Formula & Space group & Case & Theory & Calculated electronic band gap [eV] & expt. \\
\hline
Ba$_{2}$PbTeO$_{6}$ & I4/m & - & HSE & 2.99 & - \\
Li3W3N5 & R3m & - & r²SCAN & 0.00 & - \\
Re$_{6}$BeB$_{2}$ & Fddd & - & r²SCAN & 0.00 & - \\
Cu3O4 & Fd-3m & - & GGA-PBE & 0.00 & - \\
CsAuUTe$_{3}$ & Cmcm & - & HSE & 1.23 & - \\
silver tetraiodomercurate(II) & I$\bar{4}$ & - & HSE06+D3 & 2.24 & Ag2HgI4 (I-4): band gap 2.45 eV (nanostructure, diffuse reflectance) \\
Na$_{2}$NiSe$_{2}$ & C2/m & - & r²SCAN & 0.23 & - \\
TiCo$_{6}$Ge$_{6}$ & P6/mmm & - & r²SCAN & 0.00 & - \\
(POBr$_{3}$)$_{2}$(Br$_{2}$) & P$\bar{1}$ & - & r2SCAN+rVV10 & 2.44 & - \\
CrHfTaO6 & P42nm & - & GGA-PBE & 1.22 & - \\
Lu$_{2}$O$_{2}$(SeO$_{3}$) & Cmc2$_{1}$ & - & HSE & 5.49 & - \\
CsNaPtSb$_{2}$ & Cmcm & - & HSE & 0.99 & - \\
Na$_{2}$CuSb & Cmcm & - & HSE & 1.07 & - \\
Sc$_{2}$NiC$_{2}$ & P4/mbm & - & r²SCAN & 0.00 & - \\
MgV$_{8}$O$_{9}$ & P$\bar{1}$ & - & r²SCAN & 1.66 & - \\
AuAlSiTe$_{4}$ & C2 & - & HSE & 1.00 & - \\
BaCu2TiSe4 & Ama2 & - & HSEsol & 1.81 & - \\
Rb$_{2}$KScF$_{6}$ & R3 & - & HSE & 8.53 & - \\
Ce$_{2}$Ti$_{2}$Sn$_{2}$N & I4/mmm & - & GGA-PBE & 0.00 & - \\
ZrOSe & P3m1 & - & HSE & 1.40 & - \\
Na$_{3}$Cd$_{2}$IrO$_{6}$ & C2/m & - & HSE & 1.22 & - \\
Sr$_{2}$MgP$_{2}$ & Cmc2$_{1}$ & - & DD-r2SCANH with spin-orbit coupling & 2.35 & - \\
LiMn3Te4 & R-3m & - & r²SCAN & 0.00 & - \\
RbTiCl$_{3}$ & P6$_{3}$/mmc & - & HSE & 2.42 & - \\
YGaTe2 & P-3m1 & - & r2SCAN+D4 & 0.00 & - \\
lithium fluoroborate & P$\bar{4}$2m & - & r2SCAN+rVV10 & 9.22 & - \\
KNaS & Pnma & - & HSE & 3.70 & - \\
CsP$_{2}$ & R$\bar{3}$m & no spin & r²SCAN & 0.00 & - \\
TlAlF$_{6}$ & Imma & - & HSE & 5.14 & - \\
CsNaCd2S3 & R3m & - & HSE & 2.14 & - \\
ZnFe2Se4 & I-4 & - & HSE & 1.74 & - \\
SrZn$_{2}$OS$_{2}$ & Imm2 & - & HSE & 3.61 & - \\